Computed values

Crystal; Symmetry; Case; Theory; Remark; Result; measured
TaSbS₅; I4mm, No. 107; -; MACE-MPA-0 (machine-learned potential); -; V/N 35.5 Å³/atom; -
KLaSn₂O₆; P4/mmm, No. 123; -; SevenNet-0 (machine-learned potential); -; bulk modulus K 138 GPa; -
K3SbTe4; R3c; -0.8% uniaxial strain along [11-20]; DFT-PBE; -; effective mass of electrons 0.46 m₀; -
LiTi2N3; Cmcm; -; DFT-PBEsol; -; V/N 11.0 Å³/atom; -
β-GaSe; P6₃/mmc, No. 194; biaxially strained by -0.8% in the (0001) plane; PBE+D3(BJ); -; "lattice constant a 3.737 Å; cell parameter along the c axis 15.97 Å; calculated density 5.115 g/cm3; average nearest-neighbour interatomic distance 2.453 Å; min. Ga–1NN distance 2.441 Å; distance from Ga to its farthest first-shell neighbor 2.466 Å"; unstrained GaSe (hexagonal, P63/mmc): a = 3.755, c = 15.94 Å, density = 5.03 g/cm³
WSSe; -; sheet, uniaxial Δa/a0 = +0.75%, with a the shortest lattice vector; DFT-HSE06; -; calculated band gap 2.29 eV; -
ordered In₀.₇₅Ga₀.₂₅Te₀.₅Se₀.₅; F222, No. 22; -1% [001] uniaxial strain; DFT-HSE06; -; calculated Eg^dir 0.460 eV; -
Hf₄CN₃; Cmmm, No. 65; biaxially strained by -0.5% in the (001) plane; PET-MAD-S 1.6 (machine-learned potential); -; V/N 11.8 Å³/atom; -
Mo2SSe3; -; sheet; DFT-PBE; -; calculated band gap 1.46 eV; -
R8 Sn; -; -; DFT-r2SCAN; -; bulk modulus K 40 GPa; Sn (I41/amd): bulk modulus = 54.2 GPa
Ge₂Sc₂Te₅; Cm, No. 8; -; DFT-PBE; -; V/N 29.5 Å³/atom; -
Hf2AlTiC4; Pmmm; +1% uniaxial strain along [100]; LAK; -; N(E) within ~0.2 eV of EF 0.322 states/eV per atom; -
ordered Cd₀.₅Zn₂.₅As₂; P4̄2m, No. 111; -; DFT-PBEsol; doubtful; N(E) within ~0.2 eV of EF 0.182 states/eV per atom; -
TiWNi₂; P4/mmm, No. 123; -; DFT-PBE; -; magnetic moment 0.00 μB per atom; -
Sc₂S₂Se; P3̄m1, No. 164; -; PBE+D3(BJ); without LO-TO splitting; highest Γ-point phonon frequency 368 cm-1; -
GeZrO₄; Pmmn, No. 59; -; DFT (LDA); -; formation energy from the elements -2.69 eV atom⁻¹; -
Na2SrSnO4; P-6m2; +1.6% uniaxial strain along [0001], other dimensions held; HSE06@PBE; -; calculated band gap 1.76 eV; -
MnCl₂; C2/m, No. 12; -; optB88-vdW; -; formation energy from the elements -1.36 eV atom⁻¹; MnCl2 (R-3m): formation enthalpy = -481.4 kJ/mol (298 K, quoted from the National Bureau of Standards tables)
MnFe₃N; Pm3̄m, No. 221; -1% [110] uniaxial strain; DFT (LDA); -; V/N 10.3 Å³/atom; -
MoRu; Pm3̄m, No. 221; -; DFT-PBEsol; doubtful: it includes the strain energy of another functional's geometry; relative energy E_rel (reference: P3̄m1 structure) 242.9 meV per atom; -
ordered W₀.₅Mo₀.₅SeTe; P6̄m2, No. 187; +2.25% [11̄00] uniaxial strain; HSE06@PBE; -; calculated band gap 1.05 eV; -
W₂TiVSe₈; Cmm2, No. 35; -; DFT (LDA); doubtful: it includes the strain energy of another functional's geometry; formation energy from the elements -0.46 eV atom⁻¹; -
BiSbSeTe₂; -; sheet; PBE0@PBE; -; calculated Eg^dir 1.969 eV; -
BaNi₂P₂O₈; R3̄, No. 148; -; DFT-r2SCAN; -; magnetic moment 0.00 μB per atom; -